* rhombohedral Y<sub>5</sub>P<sub>4</sub>Sb (R-3m): DFT-PBEsol enthalpy of formation -1.6 eV/atom
* trigonal Ba<sub>2</sub>CaScTi<sub>2</sub>O<sub>9</sub> (P-3m1): MACE-MPA-0 (machine-learned potential) average volume per atom 13 Å^3/atom
* cubic SnSiC<sub>4</sub>P<sub>8</sub> (P-43m): PET-OMat-S (machine-learned potential) lowest q = 0 optical phonon frequency ν<sub>opt</sub> (minus sign if imaginary) -259.5 cm⁻¹
* tetragonal Cr<sub>2</sub>NiPt<sub>5</sub> (I4/mmm): PET-OMat-S (machine-learned potential) K<sub>0</sub> 191 GPa
* hexagonal MoCoGaC (P6<sub>3</sub>mc): PET-OMat-S (machine-learned potential) arithmetic mean of the Voigt and Reuss shear moduli 84.58 GPa, Young's modulus (Voigt–Reuss–Hill average) 219.6 GPa, total-energy difference E − E_P-3m1 -3.06 meV atom⁻¹, VRH Poisson's ratio 0.298, aggregate compressional wave velocity V<sub>P</sub> 6.008 km s⁻¹, polycrystalline transverse sound velocity 3.222 km s⁻¹
* CoIrGe2 (P21), +1.6% uniaxial strain along [001]: DFT (r2SCAN) average volume per atom 14 Å^3/atom
* tetragonal Ba<sub>2</sub>SrAlO (P4/mmm), using the Ba<sub>2</sub>SrInO cell parameters: DFT (r2SCAN) K<sub>0</sub> 34 GPa
* WV3P4 (Pm): DFT-PBEsol near-Fermi-level density of states (DOS, window half-width ≈ 0.2 eV) 0.496 states/eV per atom
* orthorhombic ZrBi<sub>2</sub>Sb (Cmc2<sub>1</sub>): DFT-PBEsol enthalpy of formation -0.3 eV/atom
* trigonal La<sub>3</sub>TiAl<sub>2</sub>O<sub>9</sub> (P-3m1), under 12 GPa: DFT-PBEsol total magnetic moment per atom 0.1 μB/atom
* trigonal NaCdInCl<sub>6</sub> (P312): DFT-PBEsol elastic stiffness c33 23.74 GPa, elastic stiffness c44 7.48 GPa, VRH Poisson's ratio 0.321, aggregate compressional wave velocity V<sub>P</sub> 3.157 km s⁻¹, polycrystalline transverse sound velocity 1.620 km s⁻¹, θ<sub>D</sub> from the mean sound velocity 183.3 K
* Zn3CdS2Se2 (R-3m): DFT-PBEsol enthalpy of formation -0.5 eV/atom
* La6IrO12 (R-3), +1% biaxial strain in the (0001) plane: DFT-PBEsol average volume per atom 16 Å^3/atom
* C18Br2F10N2S2 (P21/c), at 4 GPa: r²SCAN+D3(BJ) average volume per atom 12 Å^3/atom; vs observed: C18Br2F10N2S2 (P21/c) at ambient pressure: volume 14.10 Å³/atom (110 K, diffraction)
* monoclinic Hf<sub>2</sub>IrSi<sub>2</sub> (C2/m), under 8 GPa: DFT-PBEsol near-Fermi-level density of states (DOS, window half-width ≈ 0.2 eV) 0.458 states/eV per atom
* hexagonal NaScSe<sub>2</sub> (P6<sub>3</sub>/mmc), using the NaScS<sub>2</sub> cell parameters: DFT-PBEsol K<sub>0</sub> 83 GPa